At the PET-OMat-S (machine-learned potential) level, Co3PtPdNi in Pmm2 shows a Hill shear modulus of 88.91 GPa, an E_Hill of 223.5 GPa, a Poisson's ratio (Voigt–Reuss–Hill average) of 0.257, a polycrystalline longitudinal elastic wave velocity v_l of 4.792 km/s, a transverse wave speed c_T in a polycrystalline solid of 2.741 km/s and an elastic Debye temperature θ_D of 390.1 K.
At the PBE level, BaMnSb2 in I4/mmm (at 0.5 GPa) shows a cell length a of 4.443 angstrom, a lattice constant c of 24.41 angstrom, a density of 6.007 g/cm^3, an average nearest-neighbor distance of 3.040 angstrom, a shortest Ba–neighbor distance in the first coordination shell of 3.564 angstrom and a longest Ba bond length in the first coordination shell of 3.991 angstrom. Measurements on BaMnSb2 (I4/mmm) at ambient pressure find a = 4.53, c = 24.34 Å (diffraction).
At the GW (G0W0@PBE) level, zinc-blende GaAs in F-43m shows a theoretical bandgap energy of 1.32 eV. As measured, GaAs (F-43m) has a band gap of 1.43 eV (zincblende).
At the PET-OMat-S (machine-learned potential) level, ordered Sn0.5Ge0.25Si0.25 in C2/m shows a cell volume per atom of 28.5 Å^3/atom.
According to r2SCAN+D4, BiCl (bismuth(I) chloride) in C2/m has a m_e* of 0.22 m_0.
According to PBE, NbV2WSi8 in Pmmm (at 2 GPa) has a longest Si bond length in the first coordination shell of 2.758 angstrom and a (V − V_0)/V_0 of -1.073 %.
According to MACE-MPA-0 (machine-learned potential), Ca2OsH6 in Fm-3m (+2% (110) biaxial strain, out-of-plane dimension fixed) has a frequency of the lowest Γ-point optical mode (negative values denote imaginary frequencies) of 134.1 cm⁻¹.
According to GFN1-xTB (tight binding), WMo2S4Se2 in Cm (+1.5% uniaxial strain along [010]) has a hole effective mass (harmonic mean over directions) of 1.200 m_0.
At the PBE level, Ni6BSi2 in P-62m (-1% (0001) biaxial strain) shows a cell length a of 6.073 angstrom, a lattice constant c of 2.905 angstrom, a density of 7.502 g/cm^3, an average nearest-neighbor distance of 2.232 angstrom, a shortest Ni–neighbor distance in the first coordination shell of 2.076 angstrom and a longest Ni bond length in the first coordination shell of 2.905 angstrom. Experimentally, unstrained Ni6BSi2 (Fe2P type (C22), P-62m) has a = 6.105, c = 2.875 Å.
According to PBEsol, KH2PO3S in Cm (-0.5% (010) biaxial strain) (remark: without LO-TO splitting) has a highest Γ-point phonon frequency of 2274 cm⁻¹.
According to PBEsol, ordered In0.5Ga0.5Sb in P1 (Cm chemical order, 58% hetero-pairs) has a theoretical bandgap energy of 0.00 eV. When In0.5Ga0.5Sb (alloy, F-43m) is measured, the band gap is 0.43 eV.
At the r2SCAN level, InGaO3 in R-3 (+1.12% [1-100]/[11-20] shear strain) (remark: doubtful) shows a hole effective mass (harmonic mean over directions) of 1.689 m_0.
At the LDA level, CdTe5 in Pmna shows an electronic density of states near the Fermi level (within about 0.4 eV) of 0.460 states/eV per atom.
At the PET-OMat-S (machine-learned potential) level, La2ScFeO6 in P4/mmm (at 6 GPa) shows a cell volume per atom of 12.1 Å^3/atom.
According to GW (G0W0@PBE), Sn2Ge2SeTe3 in Pm (+0.5% biaxial strain in the (001) plane) has a theoretical bandgap energy of 0.63 eV.
According to LDA, YScGe in I4/mmm has a cell volume per atom of 21.7 Å^3/atom.